With r2SCAN, we obtain for Fe7Ir (I4/mmm) an interband ε2 (3 eV) of 17 and an interband ε2 (5 eV) of 6.5.
With r²SCAN+U, we obtain for CaWSbO6 (C2/c) a magnetic moment of 0.00 μB per atom.
With r2SCAN, we obtain for L21 ScPd2Al a computed band gap of 0.00 eV.
Calculations on PdCu6Zn (P-6m2) with r2SCAN yield an interband ε2 (3 eV) of 8.1 and an interband ε2 (5 eV) of 5.7.
With r2SCAN, we obtain for Cr2Rh8Pt (C2/m) a volume of 13.7 Å³ per atom.
Calculations on Ca2NiO4 (I4/mmm) with HSE06 yield a sizes of the largest moments within atomic spheres (Ni) of 0.60 μB and a sizes of the largest moments within atomic spheres (O) of 0.16 μB.
Calculations on CaAg2Zn10 (Fmmm) with r2SCAN yield an electrons per atom (filled shells, Ag 4d) of 9.9, a band centre from the Fermi level (filled shells, Ag 4d) of -5.51 eV, an electrons per atom (filled shells, Zn 3d) of 10 and a band centre from the Fermi level (filled shells, Zn 3d) of -7.65 eV.
Calculations on PdCu6Au (P4/mmm) with r2SCAN yield a permittivity at 633 nm (ε1) of -13 and a permittivity at 633 nm (ε2) of 13.
Calculations on PuPt4Au (F-43m) with r2SCAN yield a site moments (Pu) of 4.50 μB, a site moments (Pt) of -0.10 μB and a site moments (Au) of -0.03 μB.
With r²SCAN+U shifted to the HSE06 gap, we obtain for V4O5F7 (P1) an onset of direct absorption at 1 per μm of 3.16 eV, a computed onset above band gap of 0.11 eV, an onset of direct absorption at 10 per μm of 3.69 eV, a direct absorption at 589 nm of 0.00 per μm and an efficiency of an ideal solar cell 0.5 μm thick by direct absorption of 2.4 %.
Calculations on Cs2RbPb2I7 (I4/mmm) with r²SCAN+rVV10 yield a formation energy of -1.22 eV per atom.
With r2SCAN, we obtain for TlAgO2 (R-3m) an electrons per atom (filled shells, Tl 6s) of 0.8, a band centre from the Fermi level (filled shells, Tl 6s) of -5.81 eV, an electrons per atom (filled shells, Tl 6p) of 0.7, a band centre from the Fermi level (filled shells, Tl 6p) of -3.49 eV, an electrons per atom (filled shells, Ag 4d) of 9.7 and a band centre from the Fermi level (filled shells, Ag 4d) of -2.64 eV.
Calculations on Sc5HfCu6 (Cmmm) with r2SCAN yield a mean Bader basin volume (Sc) of 11.6 Å³, a mean Bader basin volume (Hf) of 15.5 Å³ and a mean Bader basin volume (Cu) of 21.6 Å³.
With r2SCAN, we obtain for Sr2Zn3Sn (Fmmm) a permittivity at 633 nm (ε1) of -9.4 and a permittivity at 633 nm (ε2) of 12.
With r2SCAN, we obtain for V7Co (I4/mmm) a mean Bader charge (V) of 0.19 e and a mean Bader charge (Co) of -1.32 e.
Calculations on InTe (R3m) with r²SCAN+rVV10 yield a hole mass (in the ab plane) of 0.99 m_e and a hole mass (along c) of 0.097 m_e. Experiment gives InTe (I4/mcm) a hole mass of 0.2 m_e (in the basal plane, ARPES) and a hole mass of 2 m_e (along c, ARPES).